Computed values

Sc5AlN6 (P31m) by DFT-PBE → average volume per atom 13.0 Å³ per atom
Cs2MoNaF6 (Fm-3m) by DFT-PBE → average volume per atom 18.2 Å³ per atom
Al2S3 (P-3m1) by PET-OMat-S+D3(BJ) (machine-learned potential) → average volume per atom 18.1 Å³ per atom
hR6-CaSi2 by DFT-PBEsol → average volume per atom 21.3 Å³ per atom [measured: CaSi2 (P-3m1): volume = 22.25 Å³/atom (diffraction)]
BaZnO2 (P3121), +0.75% biaxial strain in the (0001) plane by DFT-PBE → average volume per atom 17.7 Å³ per atom [measured: unstrained BaZnO2 (P3121): volume = 16.84 Å³/atom (diffraction)]
6H-SiC (P63mc), started as P63mc by PET-MAD-S 1.6 (machine-learned potential) → average volume per atom 10.4 Å³ per atom [measured: volume = 10.36 Å³/atom (6-layer polytype, diffraction)]
FeCoSi4 (R-3m), +2.4% uniaxial strain along [1-100] by DFT-PBEsol → average volume per atom 12.8 Å³ per atom
ordered Hf0.375Zr0.625N (P-6m2), ordered P-6m2 structure with 12% unlike-atom pairs by DFT (LDA) → average volume per atom 11.4 Å³ per atom
Tl4Ga4S3Se5 (P3m1) by DFT (LDA) → average volume per atom 25.1 Å³ per atom
ordered HgS0.5Se0.5 (P3m1) by vdW-DF → average volume per atom 30.6 Å³ per atom
WN (P63mc) by MACE-MPA-0 (machine-learned potential) → average volume per atom 12.0 Å³ per atom [measured: WN (P-6m2): volume = 10.23 Å³/atom (diffraction)]
Zn4S2SeTe (P3m1), ordered P3m1 structure with 10% unlike-atom pairs by DFT-PBEsol → average volume per atom 22.0 Å³ per atom